First-principles data

Formula  Space group  Case  experiment  Method  Remark  Result
antimony pentachloride (SbCl₅)  P6₃/mmc  -  volume 32.43 Å³/atom (diffraction)  HSE06+D3  -  volume per atom 33.1 A^3/atom
ordered SnS₁.₂₅Te₀.₇₅  P3m1  -  -  rev-vdW-DF2  -  DOS near E_F (about ±0.4 eV) 0.361 states/eV per atom
C₆H₁₂Se₂  P1̄  under 2 GPa pressure  -  HSE06+D3  -  conduction-band effective mass 2.17 mₑ
Sr₂MoO₄  I4/mmm  in the unit cell of Sr₂VO₄  -  PBEsol  -  DOS near E_F (about ±0.2 eV) 0.301 states/eV per atom
MgZr₃Ir₂NiGa₂  Amm2  -  -  PBEsol  -  ΔE_f -0.70 eV atom⁻¹
Fe₄Co₃Mn  I4/mmm  -  -  PBEsol  -  theoretical density 8.609 g/cm3; avg. NN distance r_NN 2.424 Å; cell length a 3.961 Å; lattice constant c 11.19 Å; average Mn-site bond length (12 nearest neighbors) 2.549 Å
CaGe4O9  C2  +0.5% biaxial strain in the (010) plane  -  PBEsol  -  energy relative to the unstrained structure 0.294 meV/atom; mean in-plane stress σ_∥ (positive = tensile) 1.031 GPa
Gd2Mn2O7  C2/m  -3.6% uniaxial strain along [100]  -  r2SCAN  -  DOS near E_F (about ±0.4 eV) 0.220 states/eV per atom; spin polarization near E_F 100 %; maximum atom-resolved spin moment 6.778 Bohr magnetons; energy relative to the unstrained structure 7.231 meV/atom; stress along the uniaxial loading direction (positive for tension) -4.060 GPa
MgGeIn₂O₅  P3m1  in the unit cell of CdGeIn₂O₅  -  r²SCAN+rVV10  -  avg. NN distance r_NN 2.192 Å; average Mg-site bond length (6 nearest neighbors) 2.224 Å
Ta₂Pt  I4/mmm  -  -  EAM (force field)  doubtful: it relaxed to a cell whose proportions differ from the given one's by over 8%; without LO-TO splitting  highest phonon wavenumber at q = 0 (without LO–TO splitting) 133 cm-1
Nb2AuC  P63/mmc  +3% biaxial strain in the (11-20) plane, other dimensions held  -  r2SCAN  -  DOS near E_F (about ±0.2 eV) 0.549 states/eV per atom; energy relative to the unstrained structure 35.55 meV/atom; mean in-plane stress σ_∥ (positive = tensile) 11.90 GPa
cubic barium ruthenate  -  under 12 GPa pressure  -  PET-OMat-S (machine-learned potential)  -  polycrystalline longitudinal sound velocity 6.354 km/s; S-wave velocity of the polycrystalline material 3.316 km/s; elastic Debye temperature θ_D 477.2 K
Mg3WAu12  P4/mmm  -  -  EAM (force field)  -  volume per atom 17.7 A^3/atom
SrLaCu₂Ge₁₂  I4/mmm  biaxially strained by +1% in the (100) plane, cell otherwise fixed  -  PET-OMat-S (machine-learned potential)  -  energy relative to the unstrained structure 1.662 meV/atom; mean in-plane stress σ_∥ (positive = tensile) 1.226 GPa
C₄H₆N₄O₃Se₂  P1̄  -  -  r²SCAN+rVV10  -  conduction-band effective mass 2.61 mₑ
KRb3Na2Ir2Br12  Cm  -  -  PBEsol  doubtful  conduction-band effective mass 0.92 mₑ
wurtzite aluminum phosphide  P6₃mc  -  -  GLLB-SC  -  conduction-band effective mass 0.33 mₑ
Ni₂AgCu₆Sn₃  Imm2  -  -  PBEsol  -  volume per atom 13.9 A^3/atom
LiCuPb₂Cl₆  R3  -  -  SevenNet-l3i5 (machine-learned potential)  -  G_VRH 6.46 GPa; Young's modulus (Voigt–Reuss–Hill average) 17.35 GPa; C11 33.44 GPa; C12 21.42 GPa; C13 11.94 GPa; C33 19.72 GPa
K₂CdGe  Cmcm  -  -  SCAN  doubtful: it includes the strain energy of another functional's geometry  ΔE_f -0.20 eV atom⁻¹
Mn₃N  P6̄m2  -  -  LDA  -  DOS near E_F (about ±0.2 eV) 0.660 states/eV per atom; Fermi-surface average of v_F 3.431 10⁵ m/s
BiTaS₄  P2/m  -  -  r²SCAN+D3(BJ)  -  G_VRH 25.46 GPa; Young's modulus (Voigt–Reuss–Hill average) 61.84 GPa; polycrystalline Poisson's ratio ν (Hill average) 0.214
Fe7Co2  P-3m1  -  -  SOGGA11  -  ΔE_f -0.03 eV atom⁻¹
GaAl₄N₂As₃  I4̄m2  -  -  SG4  -  elastic Debye temperature θ_D 443.1 K